Calculated properties

According to r2SCAN+D3(BJ)-ATM, CuAl<sub>3</sub>As<sub>2</sub>Se<sub>2</sub> (space group P-4m2) has a lowest optical phonon frequency at Γ (imaginary shown as negative) of 60.77 cm^-1, an average electronic part of the relative permittivity of 7.561 and a polarization-averaged long-wavelength refractive index of 2.750.

According to r²SCAN, LiMgHgAs (space group F-43m) (remark: doubtful) has a m<sub>e</sub>* of 0.09 m₀.

According to GGA-PBEsol, La<sub>2</sub>PdZnAs<sub>2</sub>O<sub>2</sub> (space group P-4m2) (uniaxial [100] strain of -0.8%) (remark: without LO-TO splitting) has a highest optical phonon frequency at Γ of 425 cm^-1.

At the r2SCAN0 level, InGaAlSb3 (space group P3m1) shows a calculated energy band gap of 1.36 eV.

At the GGA-PBEsol level, Ti2S (space group P63/mmc) shows an average DOS within approximately ±0.2 eV of the Fermi level of 0.676 states/eV per atom.

At the r2SCAN+D4 level, Tl<sub>2</sub>Ga<sub>2</sub>Se<sub>3</sub>Te (space group R3m) (remark: doubtful: it includes the strain energy of another functional's geometry) shows a heat of formation of -0.37 eV atom⁻¹.

According to r²SCAN, LaBS<sub>3</sub> (space group C2/m) has a V/N of 19.7 Å³ per atom.

According to HSE, C3Si2 (space group Imm2) has a heat of formation of 0.44 eV atom⁻¹.

According to GGA-PBEsol, SrY<sub>2</sub>O<sub>4</sub> (space group Cmcm) has a lowest optical phonon frequency at Γ (imaginary shown as negative) of 51.95 cm^-1, an average electronic part of the relative permittivity of 4.193, a mean κ<sub>lat</sub> (T = 300 K) of 7.693 W/(m·K), an isotopically pure lattice thermal conductivity κ<sub>pure</sub> at 300 K, averaged over x, y and z of 7.706 W/(m·K) and a polarization-averaged long-wavelength refractive index of 2.048. Experiment gives SrY2O4 (Pnma) a thermal conductivity of 7.6 W/(m K) (polycrystal, 99% dense, 300 K, laser flash with DSC heat capacity).

At the vdW-DF-cx level, KNO3 (space group R32) shows a heat of formation of -1.28 eV atom⁻¹. Experiment gives KNO3 (Pnma) a formation enthalpy of -494.5 kJ/mol (298.15 K, National Bureau of Standards evaluation of thermochemical measurements).

At the GGA-PBEsol level, YBi<sub>2</sub>O<sub>4</sub>Br (space group P4/mmm) shows a lowest optical phonon frequency at Γ (imaginary shown as negative) of 57.69 cm^-1, a mean κ<sub>lat</sub> (T = 300 K) of 7.400 W/(m·K), a lattice thermal conductivity perpendicular to the c axis at 300 K of 10.35 W/(m·K) and an isotopically pure lattice thermal conductivity κ<sub>pure</sub> at 300 K, averaged over x, y and z of 7.431 W/(m·K).

At the GGA-PBEsol level, LiSr2AuO4 (space group P4/mmm) shows a V/N of 13.7 Å³ per atom.

According to HSE, NbVMo2 (space group P4/mmm) has a V/N of 15.3 Å³ per atom.

According to rev-vdW-DF2, Pd<sub>2</sub>InGa (space group Fm-3m) (fixed Pd<sub>2</sub>InAl cell) has an average DOS within approximately ±0.2 eV of the Fermi level of 0.352 states/eV per atom and an avg. Fermi velocity v<sub>F</sub> of 8.914 10⁵ m/s.

At the LAK level, CaMo2O4 (space group I41/amd) (+2.4% uniaxial strain along [100]) shows a net magnetization of 0.00 μ_B/atom.

At the LDA level, CdIn<sub>2</sub>SiO<sub>6</sub> (space group R-3) shows a V/N of 11.0 Å³ per atom.